Simulation summary

Crystal  Space group  System  Functional  Remark  Magnetization M [μB/atom]  experiment
SrMnAs2  I4/mmm  at 1.5 GPa  rVV10  -  0.00  -
EuLaPd2As2 (europium lanthanum palladium arsenide)  P-3m1  -  PBEsol  -  1.11  -
FeRh2Al intermetallic  P4/mmm  spins parallel  LDA  -  1.03  -
Ce2STeH2  P-3m1  -  PBEsol+SOC  -  0.32  -
K2AgMnBr6 (potassium silver manganese bromide)  C2/m  spins alternating (110) planes  HSE06  -  0.00  -
MgMnSe2  P-4m2  -1% biaxial strain in the (001) plane  PBEsol  -  1.25  -
BaEuAg2Cu2Ge4  C222  +2% uniaxial strain along [001], other dimensions held  HISS  -  0.70  -
Sr2IrInO6 (strontium iridium indium oxide)  C2/m  +1.5% biaxial strain in the (001) plane  r²SCAN-L  -  0.20  -
Co2NiAl intermetallic  P4/mmm  -  rev-vdW-DF2  -  0.68  -
Mo2VSe2Te4  P3m1  +1% biaxial strain in the (0001) plane  HSE06  -  0.12  -
VCo2Ga intermetallic  P4/mmm  P4/mmm order with 67% unlike pairs  PBEsol  -  0.49  VCo2Ga (L2_1 cubic full Heusler, Fm-3m): saturation moment per atom 0.4825 μB (0 K, vibrating sample magnetometry)
NbNi8 intermetallic  I4/mmm  -  PBEsol  -  0.10  -
Nb2RuIrO8 (niobium ruthenium iridium oxide)  Imm2  -  LAK  -  0.08  -
Be5Fe intermetallic  F-43m  spins alternating (001) planes  r²SCAN  -  0.00  -
Rb2MnFeC6N6  Fm-3m  -  optB86b-vdW+SOC  -  0.06  -
VPtS4 (vanadium platinum sulfide)  P2/m  on the lattice of NbPtS4  r²SCAN  -  0.17  -
LaRuCrSi2 (lanthanum ruthenium chromium silicide)  I-4m2  -  PBEsol  -  0.41  -
Mn3Sn2 intermetallic  Pnma  +3.6% shear strain between [100] and [010]  r²SCAN  -  2.13  -
MnN (manganese nitride)  I4/mmm  +1% biaxial strain in the (001) plane  r²SCAN  -  0.00  -
Co8Sn intermetallic  I4/mmm  spins alternating (001) planes  MGGAC  -  0.00  -
MnFe4Al3 intermetallic  P4/mmm  +2% uniaxial strain along [001]  r²SCAN  doubtful: it relaxed to a cell whose proportions differ from the given one's by over 8%  1.58  -
Fe2Sb3  R-3c  -0.75% biaxial strain in the (0001) plane  rVV10  -  0.25  -
CuInCr4Se8 (copper indium chromium selenide)  F-43m  spins up-up-down-down  PBEsol  -  0.00  -
ZrCrPt6 intermetallic  P4/mmm  on the lattice of VCrPt6  BEEF-vdW  -  0.36  -
MgVN2 (magnesium vanadium nitride)  P63/mmc  on the lattice of MgMoN2  MS2  -  0.24  -
Fe2Pt2MnNi2  C2/m  -  PBEsol  -  1.51  -
MnGaGe  P4/nmm  +3.6% biaxial strain in the (001) plane, other dimensions held  rSCAN  -  1.04  unstrained MnGaGe (Cu2Sb type, P4/nmm): saturation moment per atom 0.553 μB
SrMnSO6  P312  -  LDA  -  0.33  -
Zr2FeIn  P4/mmm  -  r²SCAN  doubtful: it relaxed to a cell whose proportions differ from the given one's by over 8%  0.23  -
Ru2CoPtNi2 intermetallic  P4mm  on the lattice of Fe2CoPtNi2  r²SCAN  -  0.38  -
Ni3Pt intermetallic  P63/mmc  -  LDA  -  0.58  Ni0.75Pt0.25 (alloy): saturation moment per atom 0.44 μB
Mn2GeCl6  C2/m  spins 90° spiral  CAM-B3LYP  -  0.00  -